compound & space group & case & method & remark & result & measured \\
\hline
In6GaAlP8 & R3m & - & DFT-PBEsol & doubtful & mean electronic dielectric constant ε$_{∞}$ 10.91; lattice thermal conductivity (κ$_{xx}$ + κ$_{yy}$ + κ$_{zz}$)/3 at 300 K 26.39 W m-1 K-1; phonon thermal conductivity κ$_{ph}$ in the plane normal to c at 300 K 29.60 W m-1 K-1; lattice thermal conductivity in the c direction at 300 K 19.98 W m-1 K-1; average lattice thermal conductivity of the isotopically pure crystal at 300 K 26.59 W m-1 K-1; direction-averaged n(0) 3.302 & - \\
ordered Al$_{0.75}$Ga$_{0.25}$P$_{0.5}$As$_{0.5}$ & Amm2, orthorhombic & under uniaxial strain of +1.6% in the [100] direction & DFT-PBEsol & doubtful & mean electronic dielectric constant ε$_{∞}$ 9.679; direction-averaged n(0) 3.111 & - \\
GeO$_{4}$Sr$_{2}$ & P2$_{1}$/m, monoclinic & at 2 GPa & DFT-r2SCAN & - & mean electronic dielectric constant ε$_{∞}$ 3.118; direction-averaged n(0) 1.766 & - \\
CaPb$_{2}$SnTe$_{4}$ (calcium lead tin telluride) & P4/mmm, tetragonal & under biaxial strain of +1.2% in the (001) plane & DFT-r2SCAN & doubtful & mean electronic dielectric constant ε$_{∞}$ 19.23; direction-averaged n(0) 4.386 & - \\
ordered NaIn$_{0.5}$Ga$_{0.5}$H$_{2}$ & Amm2, orthorhombic & under uniaxial strain of +0.8% in the [001] direction & DFT-r2SCAN & doubtful & mean electronic dielectric constant ε$_{∞}$ 6.242; direction-averaged n(0) 2.498 & - \\
ordered MgZn$_{0.5}$Cd$_{0.5}$PtO$_{4}$ & Imm2, orthorhombic & under uniaxial strain of +0.5% in the [010] direction & DFT-PBEsol & doubtful & mean electronic dielectric constant ε$_{∞}$ 5.392; direction-averaged n(0) 2.322 & - \\
NaO$_{6}$PbScTi & R3, rhombohedral & - & SG4 & - & mean electronic dielectric constant ε$_{∞}$ 5.745; direction-averaged n(0) 2.397; Δn (n$_{e}$ − n$_{o}$) -0.026 & - \\
ordered NaIn$_{0.5}$Ga$_{0.5}$Se$_{2}$ & I$\bar{4}$, tetragonal & - & AK13 & - & mean electronic dielectric constant ε$_{∞}$ 4.159; direction-averaged n(0) 2.039; Δn (n$_{e}$ − n$_{o}$) 0.018 & - \\
CuAgB2S4 & I-4 & - & DFT-r2SCAN & - & mean electronic dielectric constant ε$_{∞}$ 7.458; direction-averaged n(0) 2.731; Δn (n$_{e}$ − n$_{o}$) -0.097 & - \\
CdMg2S2O & Cm & - & EV93 & - & mean electronic dielectric constant ε$_{∞}$ 4.279; direction-averaged n(0) 2.069 & - \\
Cl$_{3}$Li$_{7}$O$_{2}$ & I4/mmm, tetragonal & - & DFT (LDA) & - & mean electronic dielectric constant ε$_{∞}$ 3.171; direction-averaged n(0) 1.781; Δn (n$_{e}$ − n$_{o}$) -0.004 & - \\
F$_{2}$La$_{2}$SSe & Imm2, orthorhombic & - & DFT-r2SCAN & - & mean electronic dielectric constant ε$_{∞}$ 5.514; direction-averaged n(0) 2.348 & - \\
BeHgZn2S4 & #160 & ε_[1-100] = +1.5%, uniaxial & DFT-PBEsol & doubtful & mean electronic dielectric constant ε$_{∞}$ 6.810; direction-averaged n(0) 2.610 & - \\
Ge$_{3}$P$_{4}$ & P31c, trigonal & - & DFT-PBEsol & doubtful & mean electronic dielectric constant ε$_{∞}$ 20.09; direction-averaged n(0) 4.482 & - \\
Br$_{4}$CsGeRb & I4mm, tetragonal & under biaxial strain of -1% in the (110) plane & DFT-PBEsol & doubtful & mean electronic dielectric constant ε$_{∞}$ 5.405; direction-averaged n(0) 2.325 & - \\
ordered Ba$_{0.5}$Sr$_{0.5}$O & P4/mmm, tetragonal & - & DFT-r2SCAN & - & mean electronic dielectric constant ε$_{∞}$ 3.714; direction-averaged n(0) 1.927; Δn (n$_{e}$ − n$_{o}$) -0.001 & - \\
MoWO6 & Pma2 & - & DFT-PBEsol & doubtful & mean electronic dielectric constant ε$_{∞}$ 6.030; direction-averaged n(0) 2.456 & - \\
vacancy-ordered double perovskite Br$_{6}$Cs$_{2}$Hf & Fm$\bar{3}$m, cubic & - & DFT (LDA) & - & mean electronic dielectric constant ε$_{∞}$ 3.417; direction-averaged n(0) 1.849; Δn (n$_{e}$ − n$_{o}$) 0.000 & - \\
A-type O$_{3}$Y$_{2}$ & P$\bar{3}$m1, trigonal & under biaxial strain of +0.8% in the (0001) plane & DFT (LDA) & - & mean electronic dielectric constant ε$_{∞}$ 4.482; direction-averaged n(0) 2.117; Δn (n$_{e}$ − n$_{o}$) -0.037 & unstrained O3Y2 (Ia-3): electronic permittivity = 3.7 (from n squared); unstrained O3Y2 (bixbyite, Ia-3): refractive index = 1.91 (at 589 nm) \\
Y4Te3Se2S2 & C2 & - & DFT-r2SCAN & - & mean electronic dielectric constant ε$_{∞}$ 7.445; direction-averaged n(0) 2.729 & - \\
BaMgO$_{2}$ (barium magnesium oxide) & P4/nmm, tetragonal & - & AK13 & - & mean electronic dielectric constant ε$_{∞}$ 3.546; direction-averaged n(0) 1.883; Δn (n$_{e}$ − n$_{o}$) 0.043 & - \\
Na$_{2}$ZrBr$_{6}$ (sodium zirconium bromide) & Fm$\bar{3}$m, cubic & - & DFT (LDA) & - & mean electronic dielectric constant ε$_{∞}$ 3.800; direction-averaged n(0) 1.949; Δn (n$_{e}$ − n$_{o}$) 0.000 & - \\
LaLu3O6 & Pmn21 & - & DFT-r2SCAN & - & mean electronic dielectric constant ε$_{∞}$ 4.572; direction-averaged n(0) 2.138 & - \\
zinc blende BeSe & F$\bar{4}$3m, cubic & - & DFT-r2SCAN & - & mean electronic dielectric constant ε$_{∞}$ 5.570; direction-averaged n(0) 2.360; Δn (n$_{e}$ − n$_{o}$) 0.000 & electronic permittivity = 6.1 \\